Crystal & Symmetry & System & Theory & Result & experiment \\
\hline
MoSi2P4 & P63/mmc & gap: G0W0, wavelength: 808, thickness: 500 & r²SCAN with independent particles and G0W0's gap, where absorption reaches 1 per μm & threshold energy hν for an absorption coefficient of 1 per micron 1.22 eV & - \\
HgF2 & I-4m2 & - & HSE06 & theoretical Eg 1.18 eV & - \\
Ca₂SnO₄ & Pbam, #55 & - & PBE & D_calc 4.64 g cm⁻³; E_compound − E_competing phases -27 meV atom⁻¹; cohesive energy 5.25 eV per atom & - \\
LiZrPtAl & F4̄3m, #216 & - & r2SCAN & V/N 15.9 A^3/atom & - \\
Ba₃(BO₃)As & P6₃/mmc, #194 & - & PBE & theoretical direct band gap 1.78 eV & - \\
Na₁₁Ni₅O₁₆ & Cm, #8 & - & r²SCAN+U & theoretical direct band gap 0.67 eV & - \\
NaScSe₂ & Fd3̄m, #227 & - & PBE & magnetization M 0.00 μ_B/atom & - \\
CaSn₂Cl₆ & Amm2, #38 & - & r2SCAN & magnetization M 0.00 μ_B/atom & - \\
IrSeBr & P2₁/m, #11 & - & mBJ & theoretical difference between the lowest direct gap and the fundamental band gap in mBJ 0.07 eV & - \\
ordered Rb₀.₅Na₀.₅N₃ & I4/mcm, #140 & - & r2SCAN & V/N 18.1 A^3/atom & - \\
LiCdBO₃ & P1̄, #2 & - & r2SCAN & magnetization M 0.00 μ_B/atom & - \\
RbCu2IBr2 & Cmcm & - & r²SCAN+rVV10 & formation energy per atom -0.83 eV per atom & - \\
Zr₂CCl₂ & P3̄m1, #164 & - & r²SCAN+rVV10 & V/N 18.3 A^3/atom & - \\
BaCdAu2(CN)6 & P1 & gap: HSE06, wavelength: 589, thickness: 500 & r²SCAN with independent particles and HSE06's gap, at long wavelengths & static refractive index in the independent-particle approximation 1.82; long-wavelength birefringence in the independent-particle approximation 0.258 & - \\
BiCuS₂ & P3̄m1, #164 & - & HSE06 & theoretical Eg 0.99 eV & BiCuS2 (Pnma): band gap = 1.65 eV \\
Ba₃Lu₄O₉ & R3, #146 & - & HSE06 & theoretical direct band gap 5.07 eV; D_calc 8.03 g cm⁻³; E_compound − E_competing phases -9 meV atom⁻¹ & band gap = 5.64 eV (powder, diffuse reflectance) \\
KGe₂N₃ & Cmc2₁, #36 & - & r2SCAN & formation energy per atom -0.27 eV per atom & - \\
Fe₃S₄ & C2/m, #12 & - & r²SCAN+rVV10 & maximum magnetic moment on an individual atom 3.37 μ_B; spontaneous magnetization 0.01 T; absolute value of the spin polarization at EF 31 % & Fe3S4 (Fd-3m): ordered moment = 3.25 μB (for Fe, on the octahedral site, the larger of the two, at 10 K, by neutron powder diffraction), net moment = 0.534 μB/atom (at 5 K, from the saturation magnetisation, on a powder of microcrystals) \\
In2TiBr6 & I4/m & - & r2SCAN & electronic contribution to the dielectric constant from r2SCAN 6.18 & - \\
TaSe₂ & Pnnm, #58 & - & PBE & D_calc 8.29 g cm⁻³; E_compound − E_competing phases 221 meV atom⁻¹; cohesive energy 5.06 eV per atom; electronic DOS g(EF) 0.63 per eV per atom & TaSe2 (2H, P63/mmc): density = 8.66 g/cm³ \\
CaMnIrO₆ & Fdd2, #43 & - & r2SCAN & formation energy per atom -1.76 eV per atom & - \\
KCr₃S₅ & C2/m, #12 & - & r2SCAN & V/N 19.1 A^3/atom & - \\
Fe₂Mo₄O₁₅ & P6̄, #174 & - & r²SCAN+U & magnetization M 0.00 μ_B/atom & - \\
Cs2CrCl4 & Cmce & - & r²SCAN+U+rVV10 & formation energy per atom -1.95 eV per atom & - \\
MoNCl3 & P-1 & - & r²SCAN+D4 & formation energy per atom -0.90 eV per atom & - \\
Al₂TaO₅F & Pmn2₁, #31 & - & r²SCAN+D4 & V/N 9.9 A^3/atom & - \\
(ClO2)ClO4 & Cc & - & r²SCAN+D4 & D_calc 2.20 g cm⁻³; E_compound − E_competing phases 225 meV atom⁻¹ & - \\
AuAlSiTe4 & C2 & - & r²SCAN+rVV10 & formation energy per atom -0.20 eV per atom & - \\
Sc₂Rh₅SiB₂ & P4/mbm, #127 & - & r2SCAN & formation energy per atom -0.97 eV per atom & - \\
Sr₂TlN & P6₃/mmc, #194 & - & r²SCAN+rVV10 & V/N 26.8 A^3/atom & - \\
MgCoO₂ & Fd3̄m, #227 & - & r²SCAN+U & V/N 9.5 A^3/atom & - \\
K₂NiPdF₆ & P4/mbm, #127 & - & r²SCAN+U & formation energy per atom -2.40 eV per atom & - \\